DFT results

formula  space group  case  method  remark  result  observed
rhombohedral YTaC2  R-3m  (10-10) surface plane, 4.7 Å slab  DFT (r2SCAN)  -  calculated electronic band gap 0.0 eV  -
monoclinic PtNiGeSi  P2_1/m  (0 1 0) surface plane, 7.1 Å slab  DFT (PBEsol)  -  electron work function 4.8 eV  -
GeAsSe  -  neutral As on the Ge site (site 1 of 2) in a sheet, periodic cell with 24 atoms  PBE+D3(BJ)  -  calculated largest energy gap near the Fermi level 1.147 eV; calculated occupied-unoccupied gap 0.100 eV  -
trigonal Cd3SSeTe  P3m1  -  DFT (PBEsol)  -  a-axis length 4.336 Å; c-axis lattice parameter 10.66 Å  -
orthorhombic BaSi6  Cmcm  -  DFT-LDA  -  electronic density of states near the Fermi level (within about 0.4 eV) 0.306 states/eV per atom  -
bcc Fe  Im-3m  (111) surface, 6.4 Å film  RPBE  -  electronic density of states near the Fermi level (within about 0.2 eV) 1.151 states/eV per atom; spin polarisation in the vicinity of the Fermi level 15.24 %; highest spin magnetic moment among all atomic sites 2.788 μ_B  -
Si3C2Ge  I-4m2  (100) surface, 6.5 Å film  DFT (PBEsol)  -  electron work function 4.5 eV  -
orthorhombic Mg2Cd2STe3  Pmm2  substitutional Ga impurity at the Cd site (next to 4 Te), substitution level 1/8  DFT-LDA  doubtful: it includes the strain energy of another functional's geometry  ΔE_sub 0.6 eV  -
cubic CdO  F-43m  neutral interstitial Li, periodic cell with 32 atoms  DFT (PBEsol)  -  calculated occupied-unoccupied gap 0.000 eV  -
orthorhombic K2AgAs  Cmcm  -  DFT (PBE)  -  volume per atom 31 Å³ per atom  K2AgAs (C2221): volume = 29.86 Å³/atom (diffraction)
thortveitite (Sc2Si2O7)  C2/m  (1 1 0) surface plane, 10.1 Å slab  DFT (PBEsol)  -  conduction band minimum below the vacuum level 3.0 eV  -
TaHf2NbSi4  Pmmm  -  PET-OMAD-S (machine-learned potential)  -  volume per atom 16 Å³ per atom  -
orthorhombic Ga2AlSb3  Imm2  (1 0 0) surface plane, 6.6 Å slab  DFT (PBE)  doubtful: the gap is so narrow that the bands may be crossed or inverted  calculated electronic band gap 0.1 eV  -
Al2SbAs  P4mm  sheet, 4 layers  DFT-LDA  doubtful  electron work function 4.6 eV  -
Ti4Ni4Si3Ge  Pm  -  DFT-LDA  -  electronic density of states near the Fermi level (within about 0.4 eV) 0.503 states/eV per atom; energy relative to the composition-weighted average of TiNiGe and TiNiSi in their Pnma forms -0.457 meV/atom  -
triclinic Al5InGa2P6As2  P1  neutral P vacancy (site 3 of 6), periodic cell with 32 atoms  DFT (PBEsol)  doubtful  total spin moment ms of the cell 0.333 μ_B; highest spin magnetic moment among all atomic sites 0.035 μ_B  -
tetragonal Na2BrF  P4/mmm  (1 1 0) surface plane, 8.4 Å slab  DFT (PBE)  -  conduction band minimum below the vacuum level 2.1 eV  -
Si2CGe  R3m  -  AM05  -  electronic density of states near the Fermi level (within about 0.4 eV) 0.268 states/eV per atom  -
cubic ScB12  -  -  optB88-vdW  doubtful  electronic density of states near the Fermi level (within about 0.4 eV) 0.081 states/eV per atom  -
orthorhombic PbSn3O8  Cmmm  (0 1 0) surface plane, 3.5 Å slab  PBE+D3(BJ)  doubtful: it includes the strain energy of another functional's geometry  surface energy 1.4 J/m2  -
tetradymite-type Sb2SeTe2  R-3m  neutral Se vacancy, 35-atom cell, from the pure elements  r2SCAN+D3(BJ)  doubtful: it includes the strain energy of another functional's geometry  formation enthalpy 2.0 eV  -
tetragonal ZrO2  P4_2/nmc  (1 0 0) surface plane, 3.6 Å slab  HSE06@PBE  -  calculated direct band gap 5.511 eV  ZrO2 (tetragonal, P42/nmc): smallest direct gap = 5.87 eV (film, nanostructure, 5 nm layers in Al2O3 nanolaminate, Al2O3 absorption subtracted, optical transmission and reflection)
Ni2Cu3  -  slab model of the (001) surface, ~12 Å slab cut parallel to {110} of the cubic parent structure, with Rh occupying the outermost Cu sites  DFT (PBEsol)  -  electron work function 5.1 eV  -
orthorhombic Nb2WRuN3  Imm2  -  PET-MAD-S 1.6 (machine-learned potential)  without LO-TO splitting  highest optical phonon frequency at Γ 595 1/cm  -